{"compound": "SrV2As2", "space_group": "P-3m1, #164", "system": "fixed SrMn2As2 cell", "method": "LAK", "density of states within about 0.2 eV of the Fermi level [states/eV per atom]": 0.571, "largest spin moment on one atom [μB]": 1.806}
{"compound": "LiRhSc2", "space_group": "Fm-3m, #225", "method": "PBEsol", "density of states within about 0.2 eV of the Fermi level [states/eV per atom]": 0.625, "mean Fermi velocity [10⁵ m/s]": 4.036}
{"compound": "MnP-type NiGe", "method": "LDA", "density of states within about 0.2 eV of the Fermi level [states/eV per atom]": 0.308}
{"compound": "stannite Cu2MnSnS4", "space_group": "I-42m", "system": "-0.75% biaxial strain in the (001) plane", "method": "PBEsol", "density of states within about 0.2 eV of the Fermi level [states/eV per atom]": 0.162, "spin polarisation near the Fermi level [%]": 26.74, "largest spin moment on one atom [μB]": 3.759, "energy relative to the unstrained cell [meV/atom]": 0.548, "mean in-plane stress, positive in tension [GPa]": -0.603, "measured": "unstrained Cu2MnSnS4 (I-42m): ordered moment = 4.28 μB (single crystal, for Mn, 2 K, single-crystal neutron diffraction)"}